crystal & space group & system & method & remark & result & experiment \\
\hline
H4MnNBr3 & P63 & - & PET-OMat-S (machine-learned potential) & not the ground state & shear modulus (Hill average) 5.77 GPa; Young's modulus (Hill average) 14.43 GPa; elastic constant C11 26.56 GPa; elastic constant C12 12.18 GPa; elastic constant C13 -3.95 GPa; elastic constant C33 27.32 GPa & - \\
AlBr2I & C2/m & - & HSE06+D3 & - & computed band gap 4.1 eV & - \\
Y2Pt4MgGa & P-3m1 & - & DFT-LDA & - & density of states within about 0.2 eV of the Fermi level 0.433 states/eV per atom & - \\
BaCa2GaO4F & I4/mcm & -3% (001) biaxial strain, out-of-plane dimension fixed & GGA-PBEsol & - & energy relative to the unstrained cell 21.11 meV/atom; mean in-plane stress, positive in tension -8.550 GPa & - \\
Co5Ni2Si2Ge2 & P3m1 & - & DFT-LDA & - & volume 11 Å³ per atom & - \\
ZnS & P3m1 & (11-20) in-plane biaxial strain of -2.4% & Stillinger-Weber (force field) & - & volume 19 Å³ per atom & unstrained ZnS (8-layer polytype, P63mc): volume 19.71 Å³/atom (diffraction) \\
CoIr2Ge4 & C2/m & - & optPBE-vdW & - & net magnetic moment 0.1 μB per atom & - \\
InSbO2 & R-3m & - & GGA-PBEsol & - & elastic constant C13 73.17 GPa; elastic constant C33 302.6 GPa; elastic constant C44 25.26 GPa; Poisson's ratio (Hill average) 0.340; longitudinal speed of sound in a polycrystal 5.118 km/s; transverse speed of sound in a polycrystal 2.522 km/s & - \\
HfZrSn2As2 & Ima2 & - & GGA-PBEsol & - & formation energy -0.6 eV per atom & - \\
SrNa2S2 & P-3m1 & - & PET-OMAD-S (machine-learned potential) & - & shear modulus (Hill average) 22.10 GPa; Young's modulus (Hill average) 55.48 GPa; elastic constant C11 67.58 GPa; elastic constant C12 24.22 GPa; elastic constant C13 25.20 GPa; elastic constant C33 56.49 GPa & - \\
Ag5Cu3 & I4mm & -3% [100] uniaxial strain & MS0 & - & density of states within about 0.2 eV of the Fermi level 0.255 states/eV per atom & - \\
MgAgZn2S4 & Ama2 & - & r²SCAN & - & elastic Debye temperature 261.9 K & - \\
Ti4CuNi & P4/mmm & at 8 GPa & r²SCAN & - & change in volume -4.990 % & - \\
orthorhombic SiSe2 & - & - & r2SCAN+D3(BJ) & - & lattice constant a 5.954 Å; lattice constant b 9.654 Å; lattice constant c 5.840 Å; density 3.681 g/cm³; mean distance to the nearest neighbour 2.281 Å; shortest distance from Si to its first shell of neighbours 2.281 Å & a = 6.003 Å (quoted from Pearson's Handbook, on the paper's own axes), density 3.65 g/cm³ \\
MnCo2Pt9 & P4/mmm & - & HSE03 & - & computed band gap 0.0 eV & - \\
ZrTl6 & Fm-3m & constrained to the ZrIn6 lattice & WC & doubtful & density of states within about 0.2 eV of the Fermi level 0.446 states/eV per atom & - \\
Ti4CrMoNi2 & P4/mmm & - & r²SCAN & - & Poisson's ratio (Hill average) 0.351; longitudinal speed of sound in a polycrystal 6.066 km/s; transverse speed of sound in a polycrystal 2.903 km/s; elastic Debye temperature 402.7 K & - \\
Sn5C3Ge2 & P3m1 & - & r²SCAN & doubtful & density of states within about 0.2 eV of the Fermi level 0.154 states/eV per atom & - \\
Ni2CoAuSe8 & C2/m & - & r²SCAN & - & computed band gap 0.0 eV & - \\
C5H8Te3 & C2/c & - & rVV10 & without LO-TO splitting & highest zone-center phonon frequency 3033 cm⁻¹ & - \\
Cr2CoGe & F-43m & - & GGA-PBEsol & doubtful & density 8.419 g/cm³; mean distance to the nearest neighbour 2.471 Å; lattice constant a 5.707 Å; mean distance from the Cr site to its 8 nearest neighbours 2.471 Å & - \\
C4H8N2O2Se & P-1 & at 3 GPa & r2SCAN+D3(BJ)-ATM & - & mean electron effective mass 3.70 electron masses & - \\
Cd3Zn2Te5 & Cm & +1.6% (100) biaxial strain, out-of-plane dimension fixed & GGA-PBEsol & - & energy relative to the unstrained cell 4.625 meV/atom; mean in-plane stress, positive in tension 1.542 GPa & - \\
Sc4Pd3 & R-3m & - & GGA-PBEsol & - & elastic constant C33 136.4 GPa; elastic constant C44 42.80 GPa; Poisson's ratio (Hill average) 0.343; longitudinal speed of sound in a polycrystal 4.859 km/s; transverse speed of sound in a polycrystal 2.377 km/s; elastic Debye temperature 296.8 K & - \\